| Compound | Space group | Case | Theory | Remark | Result | lab value |
|---|---|---|---|---|---|---|
| cubic lanthanum ferrite | - | - | HSE06 | doubtful | calculated band gap 1.2 eV | - |
| In5GaAs3PSb2 | P1 | - | HSE06 | - | formation energy -0.3 eV/atom | - |
| tetragonal ordered Ta2.5Nb0.5C2 | P4/m | - | BEEF-vdW | - | density of states within about 0.2 eV of the Fermi level 0.432 states/eV per atom | - |
| hexagonal ordered Mo0.5W0.5Rh3 | P-6m2 | - | r2SCAN | - | volume 14 Å³/atom | - |
| cubic platinum diantimonide | Fm-3m | - | HSEsol | - | lowest optical phonon at the zone centre (negative if imaginary) 113.7 cm⁻¹ | - |
| MoSi2-type PdTi2 | - | [100] axis strained uniaxially by -0.75% | r2SCAN | - | density of states within about 0.2 eV of the Fermi level 0.589 states/eV per atom; mean Fermi velocity 4.403 10⁵ m/s; energy relative to the unstrained cell 0.471 meV/atom; uniaxial stress, positive in tension -1.193 GPa | - |
| tetragonal ZrY2Mg3 | P4/mmm | - | r2SCAN | doubtful | resistivity from phonons at 300 K (in the basal plane) 85.32 μΩ cm; resistivity from phonons at 300 K (along c) 104.0 μΩ cm; electron-phonon coupling constant λ 0.317; electrons' mean free path at 300 K 3.223 nm | - |
| rhombohedral Cu3Mg2S4Te | R3m | [0001] axis strained uniaxially by +3% | r2SCAN | - | mean transverse strain -0.813 % | - |
| trigonal MoHfSi2C4 | P3m1 | - | SevenNet-0 (machine-learned potential) | - | formation energy -0.1 eV/atom | - |
| trigonal CdPb2S2Se | P3m1 | - | r2SCAN | - | lattice constant a 4.150 Å; lattice constant c 10.18 Å; density 7.325 g/cm³; mean distance to the nearest neighbour 2.885 Å | - |
| cubic AlNi4Ge3 | Im-3m | - | r²SCAN+rVV10 | - | density of states within about 0.2 eV of the Fermi level 0.363 states/eV per atom | - |
| cubic rhenium monosilicide | P2_13 | - | MACE-MPA-0 (machine-learned potential) | - | lowest optical phonon at the zone centre (negative if imaginary) 114.8 cm⁻¹ | - |
| orthorhombic VCaO3 | Cmcm | - | r2SCAN | without LO-TO splitting | highest zone-center phonon frequency 942 cm-1 | - |
| tetragonal InNaF2Cl2 | P4/mmm | - | r2SCAN | - | onset of strong absorption (10 per μm) 5.229 eV; reflectance at 589 nm 5.350 %; refractive index at 589 nm 1.602; extinction coefficient at 589 nm 0.000; refractive index at 193 nm 1.886; extinction coefficient at 193 nm 0.351 | - |
| tetragonal ordered Cu2Te0.5Se2.5 | I4/m | - | PBEsol | - | density of states within about 0.2 eV of the Fermi level 0.481 states/eV per atom; shear modulus (Hill average) 35.80 GPa; Young's modulus (Hill average) 95.14 GPa; elastic constant C11 161.9 GPa; elastic constant C12 65.85 GPa; elastic constant C13 54.11 GPa | - |
| monoclinic PtScMg | P2_1/m | - | LDA | - | density of states within about 0.4 eV of the Fermi level 0.601 states/eV per atom | - |
| trigonal Cd3Se2Te | P3m1 | +3% (0001) biaxial strain, out-of-plane dimension fixed | r2SCAN | - | lowest optical phonon at the zone centre (negative if imaginary) 21.06 cm⁻¹ | - |
| orthorhombic ordered W0.75Mo0.25C | Cmm2 | - | HSE06 | - | formation energy -0.2 eV/atom | - |
| tetragonal Fe2MnTi3 | P4/mmm | under 2 GPa pressure | PBEsol | - | volume 12 Å³/atom | - |
| Mg3CdSTe3 | R3m | - | HSE06 | - | volume 31 Å³/atom | - |
| tetragonal PbSn2Si5 | P-42m | [001] axis strained uniaxially by -1.5% | PET-MAD-S 1.6 (machine-learned potential) | - | energy relative to the unstrained cell 1.119 meV/atom; uniaxial stress, positive in tension -0.914 GPa | - |
| trigonal ordered PtS0.75Se1.25 | P3m1 | biaxial ε_∥ = +1%, (0001) plane | r²SCAN+D3(BJ) | - | volume 20 Å³/atom | - |
| hexagonal scandium monotelluride | P-6m2 | - | LAK | - | volume 26 Å³/atom | ScTe (P63/mmc): volume 24.71 Å³/atom (293 K, diffraction) |
| trigonal AlTi3C2N2 | P3m1 | - | PBEsol | without LO-TO splitting | highest zone-center phonon frequency 678 cm-1 | - |
| rhombohedral GaTi2O | R3m | - | PBEsol | - | volume 13 Å³/atom | - |
| tetragonal ZrHfGe2As2 | P4mm | - | HSE12s | - | calculated band gap 0.0 eV | - |
| hexagonal Ni5Pt | P-6m2 | biaxial ε_∥ = +1.5%, (0001) plane | r2SCAN | - | volume 12 Å³/atom | - |
| orthorhombic PbSnSi2O8 | Cmmm | - | sX-LDA | - | calculated smallest direct gap 2.608 eV | - |
| γ''-Ni3Nb | - | [110] axis strained uniaxially by +0.5% | r²SCAN+SOC | - | volume 12 Å³/atom | unstrained Ni3Nb (I4/mmm): volume 12.14 Å³/atom (diffraction) |
| MgHfRuPt | F-43m | - | r2SCAN | doubtful | phonon-limited resistivity at 300 K 11 μΩ cm | - |
| trigonal ZnLiRbF6 | P312 | with the lattice vectors of RbLiHgF6 | r2SCAN | without LO-TO splitting | highest zone-center phonon frequency 466 cm-1 | - |
| thortveitite-type scandium pyrogermanate | - | biaxial ε_∥ = -0.75%, (100) plane | PBEsol | - | energy relative to the unstrained cell 0.775 meV/atom; mean in-plane stress, positive in tension -1.336 GPa | - |